According to PET-OMat-S (machine-learned potential), Mg4Hg3S6Se in R3m has a volume per atom of 25.3 A^3/atom.

At the EAM (force field) level, Pt4NiCu3 in P4/mmm (+3% uniaxial strain along [100]) shows a volume per atom of 12.8 A^3/atom.

At the PBEsol level, CrHfF6 in I4/mmm (spins alternating (101) planes) shows a volume per atom of 17.0 A^3/atom.

At the HSE06+D3 level, nitrogen in Immm shows an average electron effective mass of 2.13 m_0.

According to SevenNet-0+D3(BJ) (machine-learned potential), C$_6$H$_{18}$B$_3$Cl$_6$N$_3$Ge$_3$ in R3c has a volume per atom of 12.2 A^3/atom.

According to LDA, vanadium ruthenium germanide (VRu$_4$Ge$_3$) in I4/mmm has a net magnetization of 0.10 μB per atom.

According to r2SCAN+rVV10, nickel silver tin antimonide (Ni$_4$AgSn$_2$Sb) in I4/mmm has an enthalpy of formation of 0.24 eV/atom.

According to optB88-vdW+SOC, intermetallic UCoGa in P$\bar{6}$2m (+1.6% biaxial strain parallel to (0001)) has a net magnetization of 0.33 μB per atom. In experiments on unstrained UCoGa (P-62m), the saturation moment per atom is 0.2167 μB (spontaneous magnetization).